Simulation summary

Calculations on Y3InO6 (No. 148) with r2SCAN yield an average volume per atom of 14 Å^3/atom.
Calculations on iridium dioxide (IrO2) (No. 205) with r2SCAN+rVV10 yield an average volume per atom of 10 Å^3/atom. As measured, IrO2 (P42/mnm) has a volume of 10.68 Å³/atom (diffraction).
With rev-vdW-DF2, we obtain for Bi3Se4 (No. 166) an average volume per atom of 29 Å^3/atom. Measurements on Bi3Se4 (R-3m) find a volume of 29.67 Å³/atom (diffraction).
Calculations on Ti4GeSi7 (No. 24) with r2SCAN yield an average volume per atom of 14 Å^3/atom.
With r2SCAN, we obtain for Tm4HfN5 (No. 87) an average volume per atom of 13 Å^3/atom.
With r2SCAN, we obtain for CaCoAsH (No. 129) an average volume per atom of 15 Å^3/atom.
With r2SCAN, we obtain for GaSiO3 (No. 88) an average volume per atom of 16 Å^3/atom.
Calculations on lead polonide (PbPo) (No. 225) with r2SCAN yield an average volume per atom of 37 Å^3/atom. Measurements on PbPo (Fm-3m) find a volume of 35.77 Å³/atom (diffraction).
Calculations on InAl7N8 (Cm) with r2SCAN+rVV10 yield an average volume per atom of 11 Å^3/atom.
With r2SCAN+rVV10, we obtain for Ba5In2Sb6 (No. 55) an average volume per atom of 38 Å^3/atom.
With r2SCAN, we obtain for Zr2CTe (No. 160) an average volume per atom of 18 Å^3/atom.
With r2SCAN, we obtain for Ga27As26N (No. 1) an average volume per atom of 22 Å^3/atom.